Computed values

According to HSE06, Zn₂GaPN₄ (I4̄, #82) has a computed band gap of 3.88 eV.
At the DD-r2SCANH level, Mg₄TiN₄ (Cmcm, #63) shows a computed band gap of 3.82 eV.
At the r2SCAN level, HfZr₂O (Pnna, #52) shows an average volume per atom of 17.8 A^3/atom.
According to r2SCAN+rVV10, a (110)-oriented Cd₅Te₄S surface (Imm2, #44) has a specific surface energy of 0.51 J/m².
According to the study of a defect (r2SCAN, against HSE06's band edges), a S interstitial (Sᵢ) in SnNbO₄ (Cm, #8) has a defect formation enthalpy at mid-gap E_F under the growth conditions most favourable to the defect of 1.84 eV and an interstitial formation energy at mid-gap (elemental reference) of 1.36 eV.
At the r2SCAN level, a (001)-oriented Sc₂TiN₃ surface (I4/mmm, #139) shows a work function Φ of 2.02 eV.
At the r2SCAN level, a (100)-oriented eta-Ta₂N₃ surface (slab: large) shows a r²SCAN adsorption energy of NH₃ of -1.24 eV.
At the r2SCAN+rVV10 level, RbLiSe (P4/nmm, #129) shows a bulk modulus B_0 of 26 GPa.
At the r2SCAN level, a (100)-oriented Sr₂Ni₉Ge surface (Cmmm, #65) shows a work function Φ of 3.46 eV.
According to r2SCAN, Sc₄Pd₃In (R3̄m, #166) has a bulk modulus B_0 of 107 GPa.
At the RPBE level, the (012) surface of Pd13B2 (P-1) shows a specific surface energy of 1.13 J/m².
At the r2SCAN+rVV10 level, Cd3PCl3 (P-3m1) shows a theoretical density of 4.40 g/cm^3, a decomposition energy (negative if stable) of 4 meV/atom and a cohesive energy of the solid of 2.61 eV/atom. In experiments on Cd3PCl3 (trigonal, P-3), the density is 4.4 g/cm³ (powder, measured density).
At the r2SCAN level, tetragonal thallium indium ditelluride shows an average volume per atom of 34.1 A^3/atom. When it is measured, the volume is 32.38 Å³/atom (diffraction).
According to r2SCAN, ilmenite-type magnesium metastannate has a theoretical density of 5.63 g/cm^3, a decomposition energy (negative if stable) of 9 meV/atom and a cohesive energy of the solid of 4.99 eV/atom.
According to DD-r2SCANH with spin-orbit coupling, Sr₃Ga₄O₉ (P1̄, #2) has a lowest direct band-to-band transition energy minus band gap in DD-r2SCANH of 0.05 eV.
At the r2SCAN+rVV10 level, BiIn₂Te₃ (P3̄m1, #164) shows an average volume per atom of 31.4 A^3/atom.
According to an optimally tuned hybrid (PBE-based), AgBiP2Se6 (R-3) has an optimally tuned α_SR of 28.3 % and a spread of the Wannier function used for tuning of 2.49 Å².
According to RPBE, a (201)-oriented Ti₃NbC₄ surface (Cmmm, #65) has an oxygen adsorption energy calculated with the RPBE functional of 0.39 eV.
At the r2SCAN+rVV10 level, a (011̄8)-oriented ZnInAsTe surface (R3m, #160) shows a specific surface energy of 0.58 J/m².
At the r2SCAN level, Ba₄H₆O (P4₂/nmc, #137) shows a theoretical density of 3.81 g/cm^3, a decomposition energy (negative if stable) of 38 meV/atom and a cohesive energy of the solid of 3.25 eV/atom.
At the r2SCAN level, PrAg3Te3 (R-3) shows a bulk modulus B_0 of 38 GPa.
According to r2SCAN, LaMn₂PN (Cmcm, #63) has a bulk modulus B_0 of 108 GPa.
At the r2SCAN+U level, Sr₂NbMoO₆ (C2/m, #12) shows a computed band gap of 1.61 eV.
According to HSE06, AgCd2GaSe4 (Cm) has a computed lowest direct bandgap of 0.67 eV. As measured, AgCd2GaSe4 (Pmn21) has a band gap of 1.7 eV (293 K, optical absorption edge).
At the r2SCAN level, the (10-10) surface of MoGe2 (P6222) shows a specific surface energy of 1.45 J/m².
According to r2SCAN+rVV10, layered perovskite Sr₂MoO₄ (I4/mmm, #139) has a net magnetization of 0.00 μ_B/atom.
According to r2SCAN, a (112)-oriented surface of Ni₂O(PO₄) (I4₁/amd, #141) has a specific surface energy of 1.19 J/m².
According to r2SCAN, the (110) surface of Sm3TaO7 (C2221) has a specific surface energy of 1.18 J/m².
According to r2SCAN, Ti₂TaAlC₂ (P6₃/mmc, #194) has an average volume per atom of 12.9 A^3/atom.
At the r2SCAN, harmonic level, La₂₄BiGa₇O₄₈ (Cm, #8) shows a minimum optical phonon frequency at q = 0 (r2SCAN, imaginary given as negative) of -34 cm⁻¹, a r2SCAN frequency of the highest-lying Γ phonon before the LO-TO correction of 649 cm⁻¹, a lowest r2SCAN phonon frequency at zone-boundary points q = G/2 (negative if imaginary) of -41 cm⁻¹, a most negative vibrational frequency with the r2SCAN meta-GGA (0 if all frequencies are real) of -41 cm⁻¹ and a highest phonon frequency calculated with r2SCAN of 650 cm⁻¹.
According to band alignment (HSE06, as a correction to r2SCAN+rVV10), a (112̄)-oriented Ag₂HgGeTe₃Se surface (Cm, #8) has a HER driving force of conduction-band electrons at pH 7 from HSE06 of -0.62 eV, a VBM offset below the O₂/H₂O redox level at pH 7 (HSE06) of 0.01 eV and a limiting overpotential available for splitting neutral water on the most stable crystal face at the HSE06 level of -0.62 eV.
At the r2SCAN level, CrNi₆Sn (P4/mmm, #123) shows a maximum on-site magnetic moment of 2.36 μB, a magnetisation μ_0M of 0.27 T, a magnitude of the spin polarisation P at the Fermi energy of 47 % and a min(E_non-FM) − E_FM of 36 meV per magnetic atom.